crystal, space group, system, functional, remark, result, experiment
Ga6Te4SeS, -, "neutral Te vacancy (site 4 of 4) in a sheet, 60-atom cell", PBEsol, doubtful, electron affinity 4.30 eV, -
(110) Al3Pt surface, "Pnma, #62", 7.6-Å-thick slab, HSE06, -, work function 4.21 eV, -
(110) Ag3Pd5 surface, "Fmmm, #69", 6.8-Å-thick slab, PBEsol, -, work function 5.12 eV, -
BaPd2P2, Cmme, -, PBEsol, -, lattice constant a 6.150 Å; lattice constant b 6.156 Å; lattice constant c 9.843 Å, -
(110) Ga2PBi surface, "I-42d, #122", 8.3-Å-thick slab, HSE06, -, ionization energy 4.90 eV, -
RuZn3CaO6, "R-3c, #167", -, SevenNet-l3i5 (machine-learned potential), doubtful: the cell and its end members may not have kept one structure, energy of mixing from Ca4RuO6 and Zn4RuO6 in the R-3c structure 78.97 meV/atom, -
Cu9ScCa2, "C2/m, #12", -, MACE-MPA-0 (machine-learned potential), -, volume 15.9 Å³/atom, -
CuMg3Sr, "P2_1/m, #11", -, r²SCAN, -, volume 24.7 Å³/atom, -
(11-20) CuNiCo5 surface, "R3m, #160", 4.9-Å-thick slab, r²SCAN, -, surface energy 2.46 J/m2, -
CuAg3Zn2Si2Te8, C2, -, r²SCAN, doubtful: it includes the strain energy of another functional's geometry, energy of formation -0.20 eV/atom, -
GaCd4P7, "P1, #1", middle dopant–dopant configuration, r2SCAN+rVV10, -, theoretical widest gap near the Fermi level 0.339 eV; theoretical gap between filled and empty levels 0.339 eV, -
MgScIr2Ga2, -, "(11-20) film, about 9 Å thick, with Al for the outermost Ga", PBEsol, -, work function 4.47 eV, -
TiSnPt2S8, P3m1, "neutral Sn interstitial, 36-atom cell", optB88-vdW, -, largest spin moment on one atom 0.000 μB, -
CoO8Cl2, -, 2D sheet, r2SCAN+rVV10, -, largest spin moment on one atom 2.659 μB, -
GaPbBO4, "Pnma, #62", "V(Ga)×, 28-atom cell, chemical potentials of the pure elements", HSE06, doubtful: it includes the strain energy of another functional's geometry, defect formation energy 10.85 eV, -
Ga3Co2RhZr3, "P-62m, #189", -, PBEsol, -, density of states within about 0.2 eV of the Fermi level 0.672 states/eV per atom; shear modulus (Hill average) 61.30 GPa; Young's modulus (Hill average) 163.5 GPa; elastic constant C11 256.3 GPa; elastic constant C12 109.4 GPa; elastic constant C13 144.2 GPa, -
(11-20) SnRh2Mg4Ge surface, "P-6m2, #187", 8.8-Å-thick slab, PBEsol, -, theoretical band gap 0.00 eV, -
BiSnPd12As2, "P2/m, #10", -, PBEsol, doubtful: the cell and its end members may not have kept one structure, energy of mixing from Pd6BiAs and Pd6SnAs in the R-3m structure 4.613 meV/atom, -
Sc5Sb2P2Se, "C2/m, #12", -, PET-OMat-S (machine-learned potential), -, bulk modulus 78 GPa, -
(100) AlPd8Fe2 surface, "C2/m, #12", 6.6-Å-thick slab, PBEsol, -, surface energy 2.09 J/m2, -
Li3HTeO4, P21/m, "Pb substituting for Li (site 1 of 2), 1 in 12", PET-OMat-S+D3(BJ) (machine-learned potential), -, substitution energy 3.49 eV, -
(11-20) MnKSbI6 surface, "P312, #149", 11.3-Å-thick slab, PBEsol, doubtful: the result may have an error that comes from the set-up or the analysis, largest spin moment on one atom 4.412 μB, -
Al10Cu4Ru, "I4/mmm, #139", -, HSE06, -, density of states within about 0.4 eV of the Fermi level 0.303 states/eV per atom, -
NaSnBr3, Cmc21, "sheet, 2 layers", HISS, -, mean electron mass 0.39 m_e, -
Al5Cu2NiRu6, "P4mm, #99", -, MGGAC, -, density of states within about 0.4 eV of the Fermi level 0.883 states/eV per atom, -
(001) Ru6NbTi5 surface, "Immm, #71", 19.5-Å-thick slab, r2SCAN+SOC, doubtful: it includes the strain energy of another functional's geometry, surface energy 2.66 J/m2, -
(001) NbSr2N3 surface, "C2/c, #15", 12.5-Å-thick slab, PBEsol, -, ionization energy 4.09 eV, -
Pt4MoHfSi6, "Pm, #6", "Al(Si) (next to 2 Hf, 2 Mo and 2 Pt), 1/12 substitution", PBEsol+DMFT, -, largest lasting moment of a d shell in the paramagnet 0.077 μB; largest instantaneous moment of a d shell 1.688 μB, -
trirutile-type nickel tantalate, -, -, DSH, -, theoretical widest gap near the Fermi level 5.003 eV; theoretical gap between filled and empty levels 5.003 eV; largest spin moment on one atom 1.847 μB, "ordered moment = 1.6 μB (for Ni, 1.5 K, neutron powder diffraction)"
PtAs, "P-3m1, #164", "Cu(Pt), 1/18 substitution", LDA, doubtful: it includes the strain energy of another functional's geometry, substitution energy 1.14 eV, -
MoW9Ta2, -, "film, in (10-10) orientation,, approximately 8 Å thick, {211} in cubic notation, with niobium replacing the outermost tungsten", r²SCAN, -, work function 3.65 eV, -
YSiO, R-3m, "Sb substituting for Si, 1 in 14", vdW-DF-cx, doubtful: it includes the strain energy of another functional's geometry, substitution energy 1.12 eV, -